formula; symmetry; system; theory; remark; result; experiment
BaO2; C2/m; -; r²SCAN; doubtful: two programs disagree under PBEsol; average volume per atom 17 Å^3/atom; BaO2 (I4/mmm): volume = 16.33 Å³/atom (diffraction)
Hf2SSeTe2; P3m1; -; rMS-RPBEl; doubtful: it includes the strain energy of another functional's geometry; formation energy from the elements -1.1 eV per atom; -
Mo2YB6; P6/mmm; same cell size and shape as YNb2B6; optB86b-vdW; -; near-Fermi-level density of states (DOS, window half-width ≈ 0.2 eV) 0.519 states/eV per atom; -
GaAl3P2As2; Amm2; at 6 GPa; r²SCAN; -; "unit cell dimension a 3.857 Å; unit-cell parameter b 7.712 Å; unit-cell edge length c 10.90 Å; theoretical density 3.712 g/cm³; mean nearest-neighbour (NN) spacing 2.347 Å; minimum distance from Ga to its nearest neighbors 2.338 Å"; -
Se; P3_121; -; PET-OMat-S+D3(BJ) (machine-learned potential); -; average volume per atom 25 Å^3/atom; volume = 27.26 Å³/atom (diffraction)
Al2InNP2; I-4m2; -4.5% [001] uniaxial strain, lateral dimensions fixed; MACE-MPA-0 (machine-learned potential); -; "strain energy 15.06 meV per atom; axial stress under uniaxial loading (tensile positive) -6.091 GPa"; -
Al2GaBN4; I-4; P = 3 GPa; PBE0; -; theoretical energy band gap 5.1 eV; -
FeSr2O2F2; I4/mmm; under uniaxial strain of -2.4% in the [110] direction; HSE; -; "largest atomic spin magnetic moment 3.558 μB; strain energy 5.576 meV per atom; axial stress under uniaxial loading (tensile positive) -4.990 GPa"; -
AlCu2BSe4; I-4; -; vdW-DF3-opt1; -; average volume per atom 19 Å^3/atom; -
ordered Al0.5In0.5S; R-3m; -; HSE; -; softest optical mode frequency at q = 0 (negative if unstable) -43.33 cm⁻¹; -
Al2GaScN4; Cmmm; -; LDA; -; theoretical minimum direct energy gap 2.171 eV; -
TaVCN; P31m; -; GGA-PBEsol; without LO-TO splitting; highest optical phonon frequency at Γ 758 cm⁻¹; -
InSc2N3; Immm; -; LDA; -; formation energy from the elements -1.5 eV per atom; -
γ-CuBr; F-43m; -; GFN1-xTB (tight binding); -; average volume per atom 25 Å^3/atom; volume = 23.03 Å³/atom (diffraction)
OsNaCsO4; I-4; -; optPBE-vdW; -; softest optical mode frequency at q = 0 (negative if unstable) 70.89 cm⁻¹; -
ZrYGe; P4/nmm; -; GGA-PBEsol; -; softest optical mode frequency at q = 0 (negative if unstable) 97.71 cm⁻¹; -
Ag2Au2CaBa; P-3m1; -; r²SCAN; doubtful; "c-axis Drude plasma frequency 3.001 eV; (ρλ)_c 39.85 10⁻¹⁶ Ω m²"; -
Sn3Ca2O8; C2/m; +2% [010] uniaxial strain, lateral dimensions fixed; r²SCAN; -; "strain energy 4.018 meV per atom; axial stress under uniaxial loading (tensile positive) 4.562 GPa"; -
K4IBrCl2F4; Amm2; (001)-plane biaxial strain: -3%; HSE; -; theoretical minimum direct energy gap 3.297 eV; -
NiSr2BaO4; C2/c; P = 7.5 GPa; r2SCAN+rVV10; -; largest atomic spin magnetic moment 1.355 μB; -
Rh5Mg; P-62m; (0001)-plane biaxial strain: -1%; MACE-MPA-0 (machine-learned potential); without LO-TO splitting; highest optical phonon frequency at Γ 295 cm⁻¹; -
AlLiI4; I-4; -; LDA; without LO-TO splitting; highest optical phonon frequency at Γ 341 cm⁻¹; -
BaCu2As2; P4/nmm; on the lattice of BaCu2Sb2; HISS; -; near-Fermi-level density of states (DOS, window half-width ≈ 0.2 eV) 0.355 states/eV per atom; -
RhCuAl4; R-3m; -; r²SCAN; -; (ρλ)_c 12.49 10⁻¹⁶ Ω m²; -
RuNb2Ti2; R-3m; -; HSE; -; near-Fermi-level density of states (DOS, window half-width ≈ 0.2 eV) 0.777 states/eV per atom; -
Li2HgSiSe2Te2; Fmm2; -; HSE; -; theoretical minimum direct energy gap 1.360 eV; -
Ag2LiSbS4; I-4; under uniaxial strain of +0.5% in the [110] direction; GGA-PBEsol; -; softest optical mode frequency at q = 0 (negative if unstable) 27.32 cm⁻¹; -
RhNaS2; P-3m1; -; PET-MAD-S 1.6 (machine-learned potential); without LO-TO splitting; highest optical phonon frequency at Γ 331 cm⁻¹; -
AlGa4InNSb5; Cm; -; LDA; -; average volume per atom 25 Å^3/atom; -
SnMoS2Se2; P-6m2; on the lattice of TiMoS2Se2; HISS; -; theoretical minimum direct energy gap 1.721 eV; -
PdAu; Pmmn; -; GGA-PBEsol; -; "polycrystalline shear modulus in the Voigt-Reuss-Hill approximation 47.17 GPa; polycrystalline Young's modulus (Hill) 130.7 GPa; VRH Poisson's ratio 0.385; aggregate compressional wave velocity VP 3.971 km/s; vt (polycrystal) 1.716 km/s; elastic-constant Debye temperature TD 230.4 K"; -
TiW2VSi8; P4/mmm; -; LDA; -; formation energy from the elements -0.5 eV per atom; -